Simulation summary

xenotime-type lutetium phosphate, at 16 GPa by DFT-PBEsol (remark: without LO-TO splitting) => ω_max(Γ) 1131 cm^-1 [experiment: LuPO4 (I41/amd) at ambient pressure: highest zone-centre phonon = 1067 cm⁻¹ (295 K, micro-Raman)]
trigonal AlGa2Ni3 (P-3m1) by SCAN+rVV10 => density of electronic states g(E) within roughly 0.2 eV on either side of the Fermi level 0.413 states/eV per atom
orthorhombic PdV2 (Fmmm) by DFT-PBEsol => relative energy vs. the P4/nmm polymorph 28.97 meV per atom, Poisson's ratio (Voigt–Reuss–Hill average) 0.368, longitudinal sound velocity vl (polycrystalline) 5.869 km/s, transverse sound velocity vt of the polycrystalline aggregate 2.683 km/s, ΘD (elastic) 378.2 K
tetragonal IrTi5 (P4/mmm) by DFT-HSE06 => mean atomic volume 16.4 Å³ per atom
rhombohedral InZn3ScO6 (R3m) by DFT-r2SCAN => formation energy -2.12 eV atom⁻¹
orthorhombic CuLa3Ge3 (Imm2), -3% biaxial strain in the (001) plane, other dimensions held by DFT-r2SCAN (remark: without LO-TO splitting) => ω_max(Γ) 251 cm^-1
rhombohedral La2MgGeO6 (R-3) by LDA (VWN) => calculated bandgap energy 4.26 eV
L12 CrPt3 (Pm-3m), +2.25% biaxial strain in the (110) plane, other dimensions held by DFT-r2SCAN => mean nearest-neighbour (NN) spacing 2.755 Å, shortest Pt–neighbor distance in the first coordination shell 2.755 Å, longest Pt–neighbour distance in the first coordination sphere 2.817 Å